We ran PBEsol on TaNbN2 in Pc and found that its mean atomic volume is 10.7 Å^3/atom.

When RbCo3O6 in C2/m (-1% biaxial strain in the (010) plane) is calculated with PBEsol, the maximum first-shell bond length around oxygen is 1.869 Å and the out-of-plane strain ε_⊥ for the (010) orientation is 0.434 %.

We ran HSE06 on TiNbCo2Cu in Cmmm and found that its calculated E_g is 0.00 eV.

We ran r2SCAN-L on FeCo2PtN in P4/mmm and found that its magnetic moment per atom is 1.24 μB per atom.

When Al3BAs4 in Cm (lattice parameters set to Ga3BAs4 values) is calculated with r2SCAN (remark: doubtful: two programs disagree under PBEsol), the Poisson's ratio (Voigt–Reuss–Hill average) is 0.244.

We ran r2SCAN on AgCo2Cu2Al5 in C2/m and found that its mean atomic volume is 13.8 Å^3/atom.

In the lab, H2TeNF5 (P21) shows a volume of 12.69 Å³/atom (160 K, diffraction). When H2TeNF5 in P2_1 is calculated with r2SCAN+D3(BJ), the mean atomic volume is 11.6 Å^3/atom.

We ran SOGGA on In5N2As2Sb in R3m (under uniaxial strain of +1% in the [0001] direction) and found that its mean atomic volume is 23.5 Å^3/atom.

We ran mBEEF on CsCrSO6 in P312 (remark: doubtful: it includes the strain energy of another functional's geometry) and found that its enthalpy of formation is -1.53 eV per atom.

We ran HSE06 on La4CoNi3O10 in P-1 and found that its enthalpy of formation is -2.53 eV per atom.

When KYZnCl6 in P312 is calculated with PBEsol, the enthalpy of formation is -1.88 eV per atom.

We ran HSE06 on Hf3B2 in P4/mbm (remark: doubtful: it includes the strain energy of another functional's geometry) and found that its enthalpy of formation is -0.44 eV per atom.